First-principles data

formula & space group & system & measured & functional & result \\
\hline
TiVO4 & #109 & - & - & r2SCAN+U & bulk modulus 256 GPa \\
Pd5Ag3Au4 & #115 & spin-orbit: if heavy & - & Ziman's formula (on r2SCAN's electron-phonon coupling, with PBEsol's spin-orbit correction) & rise of the phonon-limited resistivity with temperature at 300 K in r2SCAN, with any correction for spin-orbit coupling 0.351 % per K \\
L21 CuAuZn2 & - & - & volume 14.26 Å³/atom (diffraction) & r2SCAN & volume 14.1 Å³/atom \\
NbSi2AsP3 & #160 & - & - & r2SCAN+rVV10 & formation energy -0.36 eV/atom \\
beta-Sr2SiO4 & - & - & - & r2SCAN & shear modulus 50 GPa; Young's modulus 126 GPa \\
ordered In0.125Al0.875N & #8 & - & - & r2SCANh & electronic permittivity 4.35; lowest optical vibration at Γ 149 cm⁻¹; highest vibration at Γ, with the longitudinal shift 895 cm⁻¹ \\
BaCd4Al2 & #139 & - & - & r2SCAN & width of the hyperbolic range of photon energy 0.00 eV; chroma C* 2; lightness L* 90; redness a* -2; yellowness b* 0.0; least plasma energy over polarisations 5.06 eV \\
IrBeB3 & Pmn21 & - & - & r2SCAN & density 9.37 g/cm³; cohesive energy 6.06 eV/atom \\